Simulation summary

1. cubic NaTaO3 [Pm-3m], +3% biaxial strain in the (001) plane: DFT-r2SCAN energy relative to the unstrained cell 32.90 meV/atom, mean in-plane stress, positive in tension 13.57 GPa
2. In2NAs [R3m], +2% uniaxial strain along [0001], other dimensions held: DFT-r2SCAN density of states within about 0.2 eV of the Fermi level 0.141 states/eV per atom, energy relative to the unstrained cell 3.961 meV/atom, uniaxial stress, positive in tension 3.032 GPa
3. AuCuSn2 [Pnnm]: DFT-PBE longest distance from Au to its first shell of neighbours 2.868 Å
4. Sn3Se5S, freestanding sheet, +2% biaxial strain in its plane: DFT-PBE (remark: doubtful) electron affinity 5.38 eV
5. LiAg3Cl4 [P-43m], -3% biaxial strain in the (001) plane, other dimensions held: CHGNet 0.3.0 (machine-learned potential) energy relative to the unstrained cell 6.357 meV/atom, mean in-plane stress, positive in tension -1.494 GPa
6. CsLiZnF4 [P4/mmm], at 6 GPa: DFT-r2SCAN change in volume -11.15 %
7. Pb3ZrTi2O9 [Pmm2], +1.5% biaxial strain in the (100) plane: DFT (LDA) lattice constant a 3.893 Å, lattice constant b 11.89 Å, lattice constant c 4.252 Å, density 8.035 g/cm³, mean distance to the nearest neighbour 2.014 Å, shortest distance from Ti to its first shell of neighbours 1.761 Å
8. Hf2TiN3 [Immm], -1.6% biaxial strain in the (001) plane: DFT-PBE density of states within about 0.2 eV of the Fermi level 0.377 states/eV per atom, energy relative to the unstrained cell 9.740 meV/atom, mean in-plane stress, positive in tension -8.911 GPa
9. Ba2ZrSnO6 [P4/mmm]: DFT-HSE06 calculated smallest direct gap 5.366 eV; vs expt.: BaZr0.5Sn0.5O3 (alloy, Pm-3m): band gap 4.2 eV (UV-vis diffuse reflectance at room temperature)
10. ordered Na0.5Li0.5SbSe2 [Pmm2]: DFT-PBE volume 25.5 Å³ per atom
11. ordered In0.5Ga0.5Sb [P3m1], at 2 GPa: DFT-PBE (remark: without LO-TO splitting) highest zone-center phonon 206 cm⁻¹
12. yttrium orthoaluminate [R-3c], +1.5% biaxial strain in the (0001) plane: HSE06@PBE calculated band gap 6.77 eV
13. HfSnS4 [Cm]: DFT-PBEsol (remark: doubtful) hole mass (harmonic mean over directions) 1.378 m_e
14. HfZrIrP [Pm]: MACE-MPA-0 (machine-learned potential) lowest optical phonon at the zone centre (negative if imaginary) 77.60 cm⁻¹
15. ordered BaZr0.5Ti0.5O3 [P4/mmm]: DFT-r2SCAN formation energy -3.49 eV per atom
16. TiSn2S3Se3 [P3m1]: r²SCAN+D3(BJ)-ATM volume 23.6 Å³ per atom
17. CoNiCu2 [P3m1]: DFT-PBEsol density of states within about 0.2 eV of the Fermi level 0.666 states/eV per atom, spin polarisation near the Fermi level -34.93 %, largest spin moment on one atom 1.664 μB
18. ordered Ta0.5Nb0.5N [P-6m2], +1.2% biaxial strain in the (10-10) plane: DFT-PBEsol lattice constant c 5.597 Å, density 11.83 g/cm³, mean distance to the nearest neighbour 2.198 Å, shortest distance from Ta to its first shell of neighbours 2.197 Å, longest distance from Ta to its first shell of neighbours 2.209 Å, strain normal to the (10-10) plane -0.765 %
19. RbK5Cl6 [C2/m], +2.25% biaxial strain in the (100) plane: DFT (LDA) electron effective mass 0.43 electron masses
20. antimony(III) sulfide, freestanding sheet: DFT (LDA) mean distance to the nearest neighbour 2.673 Å, height between the outermost atoms 6.434 Å, lattice constant a 3.825 Å, mean distance from the S site to its first shell of neighbours 2.736 Å
21. Li2PdGa [F-43m]: DFT-PBE volume 14.2 Å³ per atom
22. ordered In0.5Ga0.5P [P3m1]: DFT-r2SCAN (remark: doubtful: it includes the strain energy of another functional's geometry) formation energy -0.40 eV per atom
23. ReNi4 [I4/m]: SevenNet-0 (machine-learned potential) volume 11.6 Å³ per atom
24. Zn2SSe [P3m1]: PET-OMat-S (machine-learned potential) volume 21.9 Å³ per atom
25. Cu2PbNP [P4/mmm]: RPBE+D3 calculated band gap 0.00 eV
26. HfTeF2 [P4/mmm]: RPBE shear modulus (Hill average) 36.83 GPa, Young's modulus (Hill average) 94.65 GPa, elastic constant C11 187.3 GPa, elastic constant C12 9.65 GPa, elastic constant C13 10.70 GPa, elastic constant C33 225.9 GPa
27. NbVNi6 [C2/m], -2% uniaxial strain along [001]: vdW-DF-C09 density of states within about 0.2 eV of the Fermi level 0.537 states/eV per atom, energy relative to the unstrained cell 2.402 meV/atom, uniaxial stress, positive in tension -3.462 GPa
28. low-temperature monoclinic barium bismuthate [P2_1/c]: DFT-r2SCAN volume 16.6 Å³ per atom; vs expt.: volume 16.36 Å³/atom (diffraction)
29. Ce2SnO6 [P-3m1]: DFT-PBEsol lowest optical phonon at the zone centre (negative if imaginary) 98.00 cm⁻¹, mean electronic relative permittivity 7.593, long-wavelength refractive index (mean over directions) 2.756
30. NaCuH2O2 [P-4m2]: MACE-MPA-0 (machine-learned potential) volume 10.7 Å³ per atom
31. Tl2As2SnS6 [P-3], +2.4% biaxial strain in the (0001) plane: DFT (LDA) electron effective mass 0.49 electron masses
32. rutile CrO2 [P42/mnm], started as Pnnm: PW91 density of states within about 0.2 eV of the Fermi level 0.212 states/eV per atom, spin polarisation near the Fermi level 100 %, largest spin moment on one atom 2.026 μB